Simulation summary

Calculations on a ZnNiAs(110) slab [P-43m, no. 215] (spin polarisation off) with r2SCAN meta-GGA yield a surface energy of 0.98 J/m2. Calculations on Ta6S [C2/c] with r2SCAN meta-GGA yield a formation energy of -0.32 eV/atom. Calculations on SnCo2Ge [P2_1/c, no. 14] with r2SCAN meta-GGA yield a formation energy of 0.03 eV/atom. Calculations on Al4MgSiAs6 [P-42_1m, no. 113] with r2SCAN meta-GGA yield a formation energy of -0.55 eV/atom. With r2SCAN meta-GGA, we obtain for Pd2AsP2Se [P2_12_12, no. 18] a formation energy of -0.35 eV/atom. With r2SCAN meta-GGA, we obtain for chalcopyrite CuBS2 a binding energy of a hydrogen-like donor of 78.9 meV, an orbital radius of a hydrogen-like donor of 10.0 Å and a static permittivity that screens a point charge of 9.1. With r2SCAN meta-GGA, we obtain for ScHf6TiN10 [Cm] a shear modulus of 142 GPa and a Young's modulus of 359 GPa. With r2SCAN meta-GGA, we obtain for Mg2BaSi2O7 [C2/c, no. 15] a volume of 13.2 Å³/atom. Measurements on it find a volume of 13.19 Å³/atom (diffraction). Calculations on neodymium orthotantalate (NdTaO4) [P2_1/c, no. 14] with r2SCAN, of the electrons alone, at long wavelengths yield a birefringence of 0.046 and a refractive index of 2.159. Calculations on Hf3O3N2 [Cmc2_1, no. 36] with r2SCAN meta-GGA yield a bulk modulus of 204 GPa. Calculations on the (110) surface of Co2CrGe [Fm-3m] (slab: large) with RPBE yield an adsorption energy of N by RPBE of -1.33 eV, an adsorption energy of O by RPBE of -0.88 eV and an adsorption energy of N less that of O by RPBE of -0.45 eV. With r2SCAN meta-GGA, we obtain for V2Ti6C3N4 [I4/mmm, no. 139] a formation energy of -1.37 eV/atom. Calculations on AlIrY [Pnma, no. 62] with revTPSS yield a net magnetic moment of 0.00 μB/atom. Calculations on CrPb2O4 [P4_2/mbc, no. 135] with r2SCAN meta-GGA yield a density of 8.10 g/cm³, an energy above competing phases of 71 meV/atom and a cohesive energy of 4.55 eV/atom. With r2SCAN meta-GGA, we obtain for a Ga3CuIr(02-21) slab [P3m1, no. 156] a surface energy of 1.16 J/m2. With r2SCAN+rVV10, we obtain for Mg3Si4O10F2 [Cc, no. 9] a volume of 11.6 Å³/atom. With r2SCAN meta-GGA, we obtain for the (112) surface of Ba5Sn4O13 [P4/mmm] a surface energy of 1.66 J/m2. Calculations on a Pd5La(30-31) slab [P6/mmm, no. 191] with r2SCAN meta-GGA yield a surface energy of 1.45 J/m2. Calculations on Ta15Ba2O32 [R-3, no. 148] with r2SCANh yield a formation energy of -3.03 eV/atom. With r2SCAN+rVV10, we obtain for a Bi4Na3Te8(0001) slab [P-3m1, no. 164] a surface energy of 0.20 J/m2. With r2SCAN+rVV10, we obtain for Sr3PbSe4 [P4/nmm] a calculated least direct gap of 1.49 eV. With r2SCAN0, we obtain for Pd7CdBrF15 [P1, no. 1] a volume of 13.3 Å³/atom. With r2SCAN+rVV10, we obtain for CsSc16Te20 [P2/m] an elongation of the equilibrium shape of 1.03, a flatness of the equilibrium shape of 2.62, a share of the equilibrium shape on its main form of face of 58 %, a mean surface energy of the equilibrium shape of 0.42 J/m², a formation energy of a 5 nm particle of -1.302 eV per atom and a sphericity of the equilibrium shape of 0.75. With HSE06 hybrid DFT, we obtain for Sn3Zn14Mg4PbTe2O32 [C2, no. 5] a net magnetic moment of 0.00 μB/atom.